DFT results

Formula & Symmetry & System & Functional & Result & experiment \\
\hline
Li3V3NbO8 & C2/m & - & DFT (PBEsol) & net magnetic moment μ 0.12 μB/atom & - \\
Ga2AuBi3 & P6/mmm & - & DFT (PBEsol) & heat of formation 0.07 eV/atom & - \\
MgY$_{4}$ScRh$_{2}$ & #166 & - & DFT-LDA & electronic DOS in a window of about ±0.2 eV centered on the Fermi energy 0.984 states/eV per atom & - \\
PtTe$_{2}$ & #164 & -0.5% biaxial strain in the (10-10) plane & DFT (PBEsol) & mean atomic volume 25.0 Å³/atom & unstrained PtTe2 (P-3m1): volume = 24.43 Å³/atom (diffraction) \\
β-quartz GeO$_{2}$ & - & - & DFT (PBE) & electron effective mass m* 0.38 m_0 & - \\
Ba$_{2}$F$_{2}$ClI & #99 & +0.5% uniaxial strain along [110] & DFT (PBE) & theoretical electronic band gap 4.50 eV & - \\
MgCdZn2S4 & P3m1 & +0.5% biaxial strain in the (0001) plane & DFT (PBEsol) & strain along the (0001) plane normal -0.376 % & - \\
ordered SrZr$_{0.5}$Ti$_{0.5}$O$_{3}$ & #25 & - & r2SCAN meta-GGA & maximum distance from Sr to its first-shell neighbors 3.158 Å & - \\
LuAlTa$_{2}$O$_{8}$ & #3 & - & SevenNet-l3i5 (machine-learned potential) & mean atomic volume 11.5 Å³/atom & - \\
WTe$_{2}$ & - & 2D sheet & DFT (PBE) & electron effective mass m* 0.31 m_0 & - \\
ordered HTa$_{0.5}$Nb$_{0.5}$O$_{3}$ & #148 & - & HSE06 hybrid DFT & theoretical lowest direct bandgap 3.960 eV & - \\
Cr$_{2}$GeO$_{4}$F$_{2}$ & #62 & on the lattice of V2GeO4F2 & r2SCAN+rVV10 & net magnetic moment μ 0.67 μB/atom & - \\